Computed values

Experimentally, AlAs (F-43m) has a volume of 22.67 Å³/atom (diffraction). At the revPBE level, wurtzite AlAs shows a volume of 24.1 Å³/atom.
According to optB88-vdW, Pb3SeTe2 in P-3m1 (at 3 GPa) has a calculated band gap of 0.57 eV.
Experimentally, Si (Fd-3m) has a volume of 20.02 Å³/atom (298 K, diffraction). At the CHGNet 0.3.0 (machine-learned potential) level, c-Si shows a volume of 20.4 Å³/atom.
According to PET-OMAD-S (machine-learned potential), Ni4AgCuSn2 in P4/mmm (+2.25% shear strain between [100] and [001]) has an energy relative to the unstrained cell of 1.982 meV/atom and a shear stress of 2.096 GPa.
Experiment gives unstrained LaCrGe3 (P63/mmc) an ordered moment of 1.22 μB (for Cr, by neutron diffraction). At the r²SCAN level, LaCrGe3 in P63/mmc (+3% uniaxial strain along [11-20]) shows a density of states within about 0.2 eV of the Fermi level of 0.424 states/eV per atom, a spin polarisation near the Fermi level of 37.47 % and a largest spin moment on one atom of 2.410 μB.
Experiment gives unstrained YTaO4 (P2/c) a volume of 12.21 Å³/atom (diffraction). At the GGA-PBE level, M'-YTaO4 in P2/c (-0.8% biaxial strain in the (001) plane) shows a volume of 12.5 Å³/atom.
At the GGA-PBEsol level, YInAlN3 in I4mm (at 2.5 GPa) shows a volume of 11.9 Å³/atom.
At the LDA (VWN) level, 2H-WS2 in P63/mmc (+1.5% biaxial strain in the (0001) plane) shows a mean electron effective mass of 0.45 m_e.
At the LDA level, Ru3Ge in Pm-3m shows a bulk modulus of 295 GPa.
At the optB88-vdW level, ordered Ge0.5Si0.5O2 in C2 shows a calculated band gap of 4.10 eV.
At the GGA-PBEsol level, InGa2P3 in P3m1 (at 8 GPa) shows a hole mass (harmonic mean over directions) of 0.231 m_e.
At the MACE-MPA-0 (machine-learned potential) level, ordered In0.4Sc0.6N in C2/m shows a bulk modulus of 177 GPa.
According to GGA-PBE, Mn2PtNi5 in Pmmm (on the lattice of Mn2CoNi5) has a net magnetic moment of 1.09 μB/atom.
At the GGA-PBEsol level, CuCo2Ni in P4/mmm shows a density of states within about 0.2 eV of the Fermi level of 1.312 states/eV per atom, a mean Fermi velocity of 2.477 10⁵ m/s, a spin polarisation near the Fermi level of -75.25 % and a largest spin moment on one atom of 1.661 μB.
According to GGA-PBE, Cu2InGaO4 in P-3m1 has a formation energy of -1.16 eV/atom.
At the LDA level, Co4InZn in P-6m2 shows a density of states within about 0.2 eV of the Fermi level of 1.635 states/eV per atom, a spin polarisation near the Fermi level of -67.31 % and a largest spin moment on one atom of 1.380 μB.
In the lab, unstrained LiNbO3 (R3c) shows a band gap of 4.0 eV (approximate). At the PBE0@PBE level, ferroelectric LiNbO3 (+3% biaxial strain in the (11-20) plane) shows a calculated band gap of 5.96 eV.
At the GGA-PBEsol level, InScO3 in P3m1 shows a volume of 11.7 Å³/atom.
Experiment gives PbTiO3 (P4mm) a volume of 12.68 Å³/atom (298 K, diffraction). At the MACE-MPA-0 (machine-learned potential) level, tetragonal PbTiO3 (remark: doubtful: it relaxed to a cell whose proportions differ from the given one's by over 8%) shows a volume of 14.4 Å³/atom.
At the GGA-PBE level, La2Pd3IrGa4 in P4mm shows a formation energy of -0.80 eV/atom.
According to PET-OMat-S (machine-learned potential), ordered AuGaSe0.5Te1.5 in Fmm2 has a formation energy of -0.05 eV/atom.
At the GGA-PBE level, TiWN2 in P3m1 shows a density of states within about 0.2 eV of the Fermi level of 0.218 states/eV per atom and a mean Fermi velocity of 2.552 10⁵ m/s.
According to GGA-PBEsol, Hf2S in P63/mmc (-1.6% biaxial strain in the (0001) plane) has a volume of 18.4 Å³/atom.
At the GGA-PBE level, HfGeSi2O8 in Pm shows a mean electron effective mass of 0.58 m_e.
At the GGA-PBEsol level, ordered Zr0.5Ti0.5N in P4/mmm shows a lattice constant a of 3.118 Å, a lattice constant c of 4.398 Å, a density of 6.489 g/cm³ and a mean distance to the nearest neighbour of 2.199 Å.
According to PET-OMat-S (machine-learned potential), MoCo2 in P63/mmc has a lowest optical phonon at the zone centre (negative if imaginary) of 46.42 cm⁻¹.
At the r²SCAN level, ordered Mg0.25Cd0.125Zn0.625O in Cm (+0.5% biaxial strain in the (001) plane) shows a lattice constant a of 21.94 Å, a lattice constant b of 3.303 Å, a lattice constant c of 5.683 Å, a density of 5.146 g/cm³, a mean distance to the nearest neighbour of 1.985 Å and a shortest distance from O to its first shell of neighbours of 1.936 Å.
In experiments on Co3Pt (Pm-3m) at ambient pressure, a = 3.664 Å. At the GGA-PBEsol level, L12 Co3Pt (at 20 GPa) shows a lattice constant a of 3.520 Å, a density of 14.16 g/cm³, a mean distance to the nearest neighbour of 2.489 Å, a shortest distance from Pt to its first shell of neighbours of 2.489 Å, a longest distance from Pt to its first shell of neighbours of 2.489 Å and a change in volume of -6.858 %.
At the GGA-PBEsol level, Sr2TiSnO6 in I4/m (-1.6% uniaxial strain along [001]) shows a calculated band gap of 3.11 eV.
At the SevenNet-l3i5 (machine-learned potential) level, wurtzite InP in P63mc (+1.6% uniaxial strain along [1-100], other dimensions held) shows a lowest optical phonon at the zone centre (negative if imaginary) of 65.63 cm⁻¹.
At the GGA-PBEsol level, Rb2Pd3Se4 in Fddd shows a formation energy of -0.71 eV/atom.
At the GGA-PBEsol level, Sr2ZrTiO6 in Pmm2 (at 6 GPa) shows a volume of 12.7 Å³/atom.